Computed values

| formula | space group | case | method | remark | result | experimental value |
|---|---|---|---|---|---|---|
| PbSi5 | C2/m | - | DFT (PBEsol) | - | mean atomic volume 22.7 Å³ per atom | - |
| HfRuTe | F-43m | - | WC | doubtful: the gap is so narrow that the bands may be inverted | electron band mass 0.14 m0 | - |
| AgRb₂Cs₃Sb₂ | R-3m | - | rev-vdW-DF2 | - | calculated Eg 0.80 eV | - |
| ZnTe | - | - | r2SCAN meta-GGA | - | mean atomic volume 28.6 Å³ per atom | volume 28.22 Å³/atom (diffraction) |
| Sn₂ZrTiAs₂ | P4mm | - | r²SCAN+D3(BJ)-ATM | - | DOS within ~0.2 eV of EF 0.446 states/eV per atom | - |
| NiPtRuSi₃ | R3m | - | r²SCAN+rVV10 | - | ΔHf -0.29 eV per atom | - |
| AlRuY | P-6m2 | - | PET-OMAD-S (machine-learned potential) | - | ΔHf -0.39 eV per atom | - |
| CSi₃ | P3m1 | - | DFT (PBEsol) | without LO-TO splitting | highest optical phonon frequency at Γ 746 cm-1 | - |
| Cd4HgZnTe6 | P3m1 | - | DFT-LDA | - | directionally averaged hole effective mass (harmonic mean) 0.119 m0 | - |
| NbP₂ | C2/m | (001)-plane biaxial strain: +1% | AM05 | - | E_strain 2.891 meV atom⁻¹; mean in-plane stress (negative in compression) 3.166 GPa | - |
| TaTlK₂Se₄ | I-42m | - | rev-vdW-DF2 | - | directionally averaged hole effective mass (harmonic mean) 0.994 m0 | - |
| V₂Mg₂O₇ | C2/m | (100)-plane biaxial strain: -0.5% | DFT-LDA | - | E_strain 0.317 meV atom⁻¹; mean in-plane stress (negative in compression) -0.885 GPa | - |
| Al₂CuTi | P4/mmm | - | r2SCAN meta-GGA | - | DOS within ~0.2 eV of EF 0.443 states/eV per atom; mean Fermi velocity ⟨vF⟩ 4.825 10⁵ m/s; Drude plasma energy ħω_p averaged over directions 4.668 eV; basal-plane Drude plasma energy ħω_p 4.376 eV; Drude ħω_p (c-axis component) 5.204 eV; orientationally averaged ρλ figure of merit 13.09 10⁻¹⁶ Ω m² | - |
| In₂Ti₅Hf₃ | C2 | - | r2SCAN meta-GGA | - | mean atomic volume 19.6 Å³ per atom | - |
| ScCo2Sn | Fm-3m | at 20 GPa | HISS | - | DOS within ~0.2 eV of EF 0.497 states/eV per atom; spin polarization ratio near the Fermi energy -60.47 %; largest atomic spin magnetic moment 1.668 μ_B | ScCo2Sn (Fm-3m) at ambient pressure: ordered moment 0.55 μB (for Co, magnetization at 5 K) |
| CsMg2Cd2P3 | P4mm | - | M05-2X | - | calculated Eg 3.79 eV | - |
| BiY₄P₂Se | P2/m | - | MACE-MPA-0 (machine-learned potential) | - | mean atomic volume 25.2 Å³ per atom | - |
| Sc2Zn3Ge | R-3m | - | AM05 | - | DOS within ~0.2 eV of EF 0.719 states/eV per atom | - |
| SrCsCO₃F | P-6m2 | - | r²SCAN+D4 | without LO-TO splitting | highest optical phonon frequency at Γ 1448 cm-1 | - |
| CoPt3 | Pm-3m | -3% biaxial strain in the (001) plane | DFT-LDA | - | magnetic moment 0.68 μB per atom | unstrained Co0.25Pt0.75 (Pm-3m): saturation moment per atom 0.7 μB |
| ZrGeO₄ | Cmmm | +1.5% (001) biaxial strain, out-of-plane dimension fixed | HSE06 hybrid DFT | - | average nearest-neighbour interatomic distance 1.955 Å; minimum first-shell distance around O 1.913 Å; longest O–neighbour distance in the first coordination sphere 2.154 Å | - |
| Ti₂BiNaO₆ | R3 | lattice fixed to that of NaBiHf₂O₆ | MGGAC | - | calculated Eg 3.26 eV | unstrained Na0.5Bi0.5TiO3 (alloy, R3c): optical gap 3.03 eV (ceramic, UV-visible) |
| Rb₄HCl₂Br | P2/m | lattice fixed to that of Cs₄HCl₂Br | PBEsol0 | - | calculated lowest direct band-gap energy E_dir 4.756 eV | - |
| Ga₂ScLa | P4/mmm | - | BEEF-vdW | - | ΔHf -0.58 eV per atom | - |
| AlGa₃N₃As | Pm | +2.4% (001) biaxial strain, out-of-plane dimension fixed | vdW-DF-cx | - | DOS within ~0.2 eV of EF 0.050 states/eV per atom | - |
| ZnGaZr₆ | P-6m2 | - | PET-OMat-S (machine-learned potential) | without LO-TO splitting | highest optical phonon frequency at Γ 205 cm-1 | - |
| In₂Zn₃O₆ | R3m | (0001)-plane biaxial strain: -1.5% | DFT-LDA | - | mean atomic volume 12.3 Å³ per atom | - |
| Al₃InP₂Sb₂ | Amm2 | - | HSE06 hybrid DFT | - | calculated Eg 0.86 eV | - |
| IrKSe₂ | R3m | - | PET-OMat-S (machine-learned potential) | - | mean atomic volume 23.7 Å³ per atom | - |
| Zr₄N₃ | Cmmm | - | DFT (PBEsol) | - | DOS within ~0.2 eV of EF 0.381 states/eV per atom | - |
| YPt3P | P4mm | -3% biaxial strain in the (001) plane | PET-MAD-S 1.6 (machine-learned potential) | - | mean atomic volume 16.9 Å³ per atom | - |
| Ca2MgZn3 | R-3m | - | DFT (PBEsol) | - | ΔHf -0.20 eV per atom | - |